Simulation summary

According to DFT-r2SCAN, tetragonal ZrGa₂Ge (I4/mmm, #139) has an average volume per atom of 17.3 Å^3/atom.
At the DFT-PBEsol level, monoclinic Cd₄Hg₂Se₂TeS₃ (C2, #5) (under 6 GPa) shows an average volume per atom of 25.1 Å^3/atom.
According to PET-MAD-S 1.6+D3(BJ) (machine-learned potential), orthorhombic YInO₃ (Pnma, #62) (under 3 GPa) has an average volume per atom of 12.6 Å^3/atom. As measured, YInO3 (P63cm) at ambient pressure has a volume of 13.86 Å³/atom (diffraction).
At the WC level, cubic BeO (F-43m, #216) shows an average volume per atom of 6.8 Å^3/atom. In experiments on BeO (P63mc), the volume is 6.90 Å³/atom (diffraction).
At the DFT-r2SCAN level, cubic Ni₄In₅Sn₃ (P-43m, #215) shows an average volume per atom of 19.5 Å^3/atom.
At the MACE-MPA-0 (machine-learned potential) level, cubic LiAg₂Si (Fm-3m, #225) shows an average volume per atom of 15.6 Å^3/atom.
At the r2SCAN+D3(BJ)+SOC level, tetragonal TiMo₇ (P4/mmm, #123) shows an average volume per atom of 15.4 Å^3/atom.
According to MS-PBEl, cubic IrGe₂ (Fm-3m, #225) has an average volume per atom of 17.2 Å^3/atom.
According to r2SCAN+D3(BJ), tetragonal YAgS₂ (P-42₁m, #113) has an average volume per atom of 21.5 Å^3/atom.
According to DFT-PBEsol, orthorhombic TaRu₅ (Cmmm, #65) has an average volume per atom of 14.1 Å^3/atom.
According to DFT-PBEsol, tetragonal MoGeAs (P4/nmm, #129) has an average volume per atom of 15.9 Å^3/atom.
According to rev-vdW-DF2, monoclinic Sn₂Zn₂S₂TeSe (Pm, #6) has an average volume per atom of 25.9 Å^3/atom.
At the SevenNet-l3i5 (machine-learned potential) level, SnPb3SeTe3 (R3m) shows an average volume per atom of 33.4 Å^3/atom.
At the HSE03 level, Ga3Al2As4Sb (R3m) shows an average volume per atom of 24.2 Å^3/atom.
According to MACE-MPA-0 (machine-learned potential), tetragonal NaMnSb (P4/nmm, #129) has an average volume per atom of 26.5 Å^3/atom.
At the DFT (LDA) level, rhombohedral Cd₅S₄Se (R3m, #160) (under 4 GPa) shows an average volume per atom of 23.6 Å^3/atom.